Calculated properties

| formula | space group | system | lab value | theory | remark | result |
|---|---|---|---|---|---|---|
| zinc-blende GaP | - | - | shear modulus 56 GPa (polycrystal, 298 K), Young's modulus 140 GPa, C11 141.2 GPa (cubic ZnS structure), C12 62.53 GPa (zincblende, single crystal, 300 K, n-type, 1-8e16 cm-3), C44 70.47 GPa (single crystal, 300 K), Poisson's ratio 0.31 (single crystal) | PET-OMAD-S (machine-learned potential) | - | shear modulus (Hill average) 45.11 GPa; Young's modulus (Hill average) 113.6 GPa; elastic constant C11 119.0 GPa; elastic constant C12 58.14 GPa; elastic constant C44 58.75 GPa; Poisson's ratio (Hill average) 0.259 |
| rock-salt CsF | Fm-3m | - | CsF (Fm-3m): highest zone-centre phonon 127 cm⁻¹ (film, far-infrared transmission) | PET-OMAD-S (machine-learned potential) | without LO-TO splitting | highest zone-center phonon frequency 112 cm⁻¹ |
| Tc | No. 225 | - | Tc (P63/mmc): volume 14.30 Å³/atom (diffraction) | PBEsol | - | volume 14.0 Å³ per atom |
| TiSi2C3 | No. 119 | - | - | GLLB-SC | doubtful | mean electron effective mass 1.90 electron masses |
| ordered AgIn0.5Ga0.5 | No. 123 | - | - | PBEsol | - | calculated band gap 0.00 eV |
| LaZn5 | No. 191 | - | - | PBEsol+D3(BJ) | - | density of states within about 0.2 eV of the Fermi level 0.372 states/eV per atom |
| AlBN2 | P-4m2 | - | - | PBEsol | - | volume 8.1 Å³ per atom |
| ordered Sc0.5In0.5N | No. 160 | (0001) biaxial strain, ε = +0.8% | - | PBEsol | - | bulk modulus 135 GPa |
| cubic KTaO3 | - | (001) biaxial strain, ε = +2% | unstrained KTaO3 (Pm-3m): band gap 3.4 eV | GW (G₀W₀@PBE) | - | calculated band gap 3.20 eV |
| PtTe | P42/mmc | - | PtTe (P63/mmc): volume 19.93 Å³/atom (diffraction) | PBEsol | - | volume 26.1 Å³ per atom |
| L10 AuCu | P4/mmm | +1.5% biaxial strain in the (001) plane, other dimensions held | - | RPBE | - | density of states within about 0.2 eV of the Fermi level 0.264 states/eV per atom; mean Fermi velocity 13.49 10⁵ m/s |
| IrCuIn2 | P4/mmm | - | - | PET-OMAD-S (machine-learned potential) | - | volume 16.5 Å³ per atom |
| CrB-type NbB | Cmcm | -0.5% uniaxial strain along [010] | - | PBE | - | density of states within about 0.2 eV of the Fermi level 0.233 states/eV per atom; mean Fermi velocity 5.884 10⁵ m/s |
| CsAu | No. 221 | (110) biaxial strain, ε = -2.4% | - | HSE06@PBE | - | calculated smallest direct gap 1.279 eV |
| SrCu2Si2 | I4/mmm | - | - | PBEsol | - | elastic constant C33 168.1 GPa; elastic constant C44 67.59 GPa; Poisson's ratio (Hill average) 0.235; longitudinal speed of sound in a polycrystal 5.743 km/s; transverse speed of sound in a polycrystal 3.380 km/s; elastic Debye temperature 434.7 K |
| rock-salt CsBr | Fm-3m | - | CsBr (CsCl type, Pm-3m): longitudinal speed of sound 2.478 km/s (single crystal, 298 K, Hill average of single-crystal constants, ultrasonic pulse), transverse speed of sound 1.413 km/s (single crystal, 286 K, Hill average of single-crystal constants, ultrasonic pulse); CsBr (Pm-3m): Poisson's ratio 0.257 (polycrystal, 300 K, Hill average computed from single-crystal elastic constants), Debye temperature 136 K (from elastic constants) | PBEsol | - | Poisson's ratio (Hill average) 0.303; longitudinal speed of sound in a polycrystal 2.306 km/s; transverse speed of sound in a polycrystal 1.225 km/s; elastic Debye temperature 113.2 K |
| zinc-blende CdS | F-43m | - | volume 24.81 Å³/atom (diffraction) | revPBE+D3(BJ) | - | volume 25.2 Å³ per atom |
| NaInO2 | No. 166 | +1% uniaxial deformation along [0001] | - | mBJ | doubtful | hole mass (harmonic mean over directions) 1.859 m_e |
| YZnSn | P63mc | on the lattice of YAuSn | - | r2SCAN | - | calculated band gap 0.00 eV |
| ordered In0.5Ga0.5N | No. 156 | (0001) biaxial strain, ε = +2.4% | In0.5Ga0.5N (alloy, wurtzite, P63mc): band gap 1.75 eV (film, 295 K, optical absorption) | LDA (VWN) | - | calculated band gap 0.34 eV |
| InAl2BN4 | No. 111 | - | - | LDA+SOC | - | mean electron effective mass 0.29 electron masses |
| InAuPtSn | P3m1 | - | - | PBE | - | formation energy -0.38 eV per atom |
| NaAlGe | P4/nmm | - | - | PW91 | doubtful | density of states within about 0.2 eV of the Fermi level 0.141 states/eV per atom |
| hcp Ag | - | - | volume 17.81 Å³/atom (diffraction) | WC | - | volume 16.9 Å³ per atom |
| Ruddlesden-Popper Sr2TiO4 | I4/mmm | - | volume 13.58 Å³/atom (diffraction) | rigid-ion Morse (force field) | - | volume 13.8 Å³ per atom |
| CaAlSiH | No. 156 | cell parameters taken from SrAlSiH | - | PBE+D3 | - | calculated band gap 0.51 eV |
| ordered Ga0.5Al0.5Sb | No. 115 | - | - | PBEsol | - | bulk modulus 53 GPa |
| C | Fd-3m | - | - | non-SCC DFTB+LJ (tight binding) | doubtful: it includes the strain energy of another functional's geometry | energy relative to the P63/mmc structure 218.2 meV/atom |
| wurtzite InP | P63mc | - | InP (F-43m): volume 25.41 Å³/atom (diffraction) | PET-MAD-S 1.6+D3(BJ) (machine-learned potential) | - | volume 25.4 Å³ per atom |
| GaAlBP3 | No. 156 | - | - | PET-OMat-S (machine-learned potential) | - | elastic constant C44 50.99 GPa; Poisson's ratio (Hill average) 0.248; Vickers hardness (empirical estimate) 8.676 GPa; longitudinal speed of sound in a polycrystal 7.398 km/s; transverse speed of sound in a polycrystal 4.285 km/s; elastic Debye temperature 543.0 K |
| 2H-SiC | - | (0001) biaxial strain, ε = +3% | unstrained SiC (cubic, F-43m): smallest direct gap 6.0 eV (300 K) | HSE06@PBE | - | calculated smallest direct gap 4.633 eV |
| Mo3Ag | No. 221 | - | - | PET-OMat-S (machine-learned potential) | - | lowest optical phonon at the zone centre (negative if imaginary) 127.3 cm⁻¹ |